PdCo (10-10) (#194), 4.6 Å thick film; MEAM (force field); specific surface energy: 1.84 J/m²
brookite titanium dioxide (010) (#61), 9.3 Å thick film; DFT-PBE; specific surface energy: 0.80 J/m²; vs lab value: TiO2 (brookite, Pbca): mean surface energy = 1 J/m² (calorimetry)
CoNiSi2 (Pmm2), (110) surface, 6.5 Å film; DFT (LDA) (remark: doubtful: it includes the strain energy of another functional's geometry); specific surface energy: 1.66 J/m²
Ge3N4 (germanium nitride) (#220), neutral N vacancy, 28-site supercell; DFT-PBEsol (remark: doubtful); net spin magnetic moment per cell: 0.925 μB
MgO (magnesium oxide), (110)-oriented surface, 8.9 Å thick film; DFT-PBEsol; electron affinity χ: 2.62 eV; vs lab value: MgO (Fm-3m): electron affinity = 1 eV
Zn3MgO4 (11-20) (#156), 4.9 Å thick film; DFT-PBE (remark: doubtful: it includes the strain energy of another functional's geometry); specific surface energy: 1.23 J/m²
rhombohedral barium titanate; DFT-PBE; atomic volume: 13.5 A^3/atom; vs lab value: volume = 12.83 Å³/atom (diffraction)
AlGaNAs (11-20) (#156), 7.0 Å thick film; DFT (LDA); computed E_g^dir: 0.891 eV
BiSbSeTe2 (R3m); PBE+D3(BJ); polycrystalline shear modulus in the Voigt-Reuss-Hill approximation: 24.64 GPa; Young's modulus E in the Hill approximation: 61.09 GPa; stiffness matrix element C11: 83.00 GPa; stiffness matrix element C12: 20.08 GPa; stiffness matrix element C13: 26.51 GPa
C14 YOs2 (P63/mmc); DFT-PBEsol; near-Fermi-level density of states (DOS, window half-width ≈ 0.4 eV): 0.924 states/eV per atom
θ-alumina (001), 10.9 Å thick film; rigid-ion Morse (force field); specific surface energy: 2.45 J/m²; vs lab value: Al2O3 (phase not stated): mean surface energy = 0.905 J/m² (face)
Al2Ga4InSb7 (#1), Zn substitutional on Al (site 2 of 2), sublattice concentration 1/4; DFT-PBE; lattice parameter along the a axis: 4.405 Å; b-axis length: 7.678 Å; cell length c: 13.34 Å; ⟨d⟩ from the doped site to its 4 NNs: 2.662 Å; atomic volume change ΔΩ/Ω_0: -0.522 %
Ga5As3Sb2 (Cm), neutral Sb vacancy (site 2 of 2), 30-atom cell; DFT (r2SCAN); computed ε(lowest unoccupied) − ε(highest occupied): 0.000 eV
Mo3WTe8 (#187), Sb substitutional on Te (site 2 of 4), 4.17% Sb substitution; rev-vdW-DF2; lattice parameter along the a axis: 3.540 Å; cell length c: 27.83 Å; ⟨d⟩ from the doped site to its 3 NNs: 2.744 Å; atomic volume change ΔΩ/Ω_0: -0.870 %
α-quartz germanium dioxide (#152); HSE06@PBE; computed E_g^dir: 5.508 eV; vs lab value: band gap = 6.6 eV (hexagonal, quartz type)
Al2In3P2As3 (11-20) (#160), 8.3 Å thick film; hybrid DFT (HSE06); computed E_g^dir: 2.118 eV
MoWSe4 (#12); HSE06@PBE; computed E_g^dir: 1.660 eV; vs lab value: MoWSe4 (alloy, P63/mmc): smallest direct gap = 1.6 eV (80 K, reflectance)
YRu2Si2 (I4/mmm), (100) surface, 4.1 Å film; DFT-PBEsol; mean NN distance: 2.452 Å; geometric slab thickness excluding atomic radii: 2.243 Å; shortest interatomic distance: 2.336 Å
GaInPAs (#24), Se substitutional on As, sublattice concentration 1/8; PBE+D3 (remark: doubtful: it includes the strain energy of another functional's geometry); substitution energy E_sub: 0.18 eV
NbTaNaKO6 (#47); optB86b-vdW (remark: doubtful); harmonic mean of the directional hole effective masses: 1.584 m₀
Au2SO4 (gold(I) sulfate) (#70), 2D sheet, layer number N = 1; hybrid DFT (HSE06); computed energy band gap: 3.10 eV
HfZr2TiO8 (Pm); DFT-PBEsol; lattice parameter along the a axis: 6.345 Å; b-axis length: 3.945 Å; cell length c: 9.463 Å; D_calc: 3.763 g cm⁻³; mean NN distance: 1.933 Å; conventional unit cell angle β: 90.06 degrees
ScNaSi2O6 (001) (#15), 10.3 Å thick film; DFT-PBEsol; valence band maximum below the vacuum level: 5.68 eV
hexagonal diamond silicon (#194), neutral H interstitial, 36-atom supercell, referenced to the pure elements; MACE-MPA-0 (machine-learned potential); formation energy: 1.10 eV